Sr3MgPtO6 [R-3c], -1.6% axial strain in the [1-100] direction | PET-OMat-S (machine-learned potential) | mean atomic volume 13.8 Å³ per atom [experiment: unstrained Sr3MgPtO6 (R-3c): volume 13.56 Å³/atom (293 K, diffraction)]
ordered SnSe1.5S0.5 [R-3m] | HSE06 | computed VBM–CBM gap 1.08 eV
Pb3Sn2ZnS6 [P4mm] | r2SCAN | mean atomic volume 25.0 Å³ per atom
InGa3N3Sb [P3m1], ε_biax = -0.5% in the (0001) plane | GFN1-xTB (tight binding) | mean atomic volume 15.5 Å³ per atom
ordered ScIn0.5Al0.5O3 [R3], ε_biax = -2% in the (0001) plane | PBEsol (remark: doubtful) | hole effective mass (harmonic mean over directions) 2.374 m_e
MoSn2 [P6_222] | PET-OMat-S (machine-learned potential) | lowest zone-centre optic mode frequency (negative when imaginary) 79.26 1/cm
spinel tin(IV) nitride | PBE | mean atomic volume 13.6 Å³ per atom
ordered Mg0.5Cd0.5S0.5Se0.5 [R3m] | PBEsol | E_f -0.91 eV per atom
ordered PbS0.25Se0.5Te0.25 [R3m] | AM05 | computed VBM–CBM gap 0.51 eV
Zr2AgCuSi4 [P-4m2], -0.5% axial strain in the [110] direction | PBEsol | lattice parameter a 3.708 angstrom | c-axis length 9.188 angstrom | ρ 6.128 g cm⁻³ | ⟨d_NN⟩ 2.603 angstrom | minimum distance from Si to its nearest neighbors 2.537 angstrom | distance from silicon to the furthest atom in its first coordination sphere 2.801 angstrom
YTaO4 (yttrium orthotantalate) [P-4m2] | HSE06 | computed minimum direct energy gap 4.192 eV [experiment: YTaO4 (C2/c): optical gap 5.0 eV (single crystal, absorption edge from Tauc plots of polarized transmittance)]
Al2PAs [P-4m2], +3.6% shear strain between [100] and [001] | PBEsol | elastic strain energy 4.806 meV atom⁻¹ | σ_shear 1.970 GPa
GaInN2 [P4/nmm] | WC | computed VBM–CBM gap 0.30 eV [experiment: In0.5Ga0.5N (alloy, wurtzite, P63mc): band gap 1.75 eV (film, 295 K, optical absorption)]
WGeSi [I4mm] | PBEsol | bulk modulus K 216 GPa
MgO [Fm-3m], +3% uniaxial strain along [111] | PBEsol (remark: without LO-TO splitting) | highest Γ-point phonon frequency 373 1/cm [experiment: unstrained MgO (rocksalt, Fm-3m): highest zone-centre phonon 401 cm⁻¹ (powder, IR absorption)]
WMoTe4 [C2/m], -0.75% uniaxial strain along [010] | HSE06@PBE | computed minimum direct energy gap 1.371 eV
ordered ZnGe0.25Si0.75N2 [P-4], ε_biax = +0.8% in the (110) plane | r2SCAN (remark: doubtful) | hole effective mass (harmonic mean over directions) 1.356 m_e
GeSi5 [Imm2], +1% axial strain in the [001] direction | PBEsol | elastic strain energy 0.743 meV atom⁻¹ | uniaxial normal stress (compression negative) 1.177 GPa
CoCu [P63/mmc], +0.8% uniaxial strain along [1-100] | MACE-MPA-0 (machine-learned potential) | elastic strain energy 0.440 meV atom⁻¹ | uniaxial normal stress (compression negative) 1.552 GPa
AlGaAs2 [P-4m2], -1.6% biaxial strain in the (001) plane | PBEsol | lattice strain Δd/d_0 of the (001) planes 1.519 %
GaNbC2 [P6_3mc], ε_biax = +3% in the (11-20) plane | MACE-MPA-0 (machine-learned potential) (remark: doubtful: it relaxed to a cell whose proportions differ from the given one's by over 8%) | lowest zone-centre optic mode frequency (negative when imaginary) 80.84 1/cm
cubic perovskite strontium tin oxide | GLLB-SC | electron effective mass m* 0.24 m_e
RuCo [R-3m] | r2SCAN (remark: not the ground state) | average DOS within approximately ±0.2 eV of the Fermi level 0.994 states/eV per atom | avg. Fermi velocity v_F 4.351 10⁵ m/s | spin polarization near E_F 7.66 % | max. atomic spin moment m_s 2.007 μB
ReMn5Pt2 [Amm2], -0.8% axial strain in the [001] direction | MACE-MPA-0 (machine-learned potential) | elastic strain energy 0.545 meV atom⁻¹ | uniaxial normal stress (compression negative) -1.621 GPa
GeSc2Se2Te2 [R-3m] | LDA | average DOS within approximately ±0.2 eV of the Fermi level 0.878 states/eV per atom
ZnSiPBi [R3m], at 0.5 GPa | PBE | mean atomic volume 24.9 Å³ per atom
ordered Ba0.5Sr0.5RuO3 [Imm2], ε_biax = +2% in the (001) plane | r2SCAN | total magnetic moment per atom 0.40 μB per atom
BaMgC2O6 [R-3m], +0.75% biaxial strain in the (10-10) plane | RPBE | computed VBM–CBM gap 4.18 eV
GaAl2AsSb2 [P3m1] | LDA | E_f -0.22 eV per atom
Ga3AlN3P [P3m1], strained +2.25% in shear between [0001] and [1-100] | SCAN | computed VBM–CBM gap 0.00 eV
zincite (zinc(II) oxide), strained +4.5% in shear between [11-20] and [0001] | HSE06@PBE | computed minimum direct energy gap 2.624 eV [experiment: unstrained ZnO (P63mc): band gap 3.4 eV]
CdSn4S5 [I4/mmm], +0.75% biaxial strain in the (001) plane | PBEsol | elastic strain energy 1.022 meV atom⁻¹ | mean in-plane normal stress in the tension-positive convention 1.045 GPa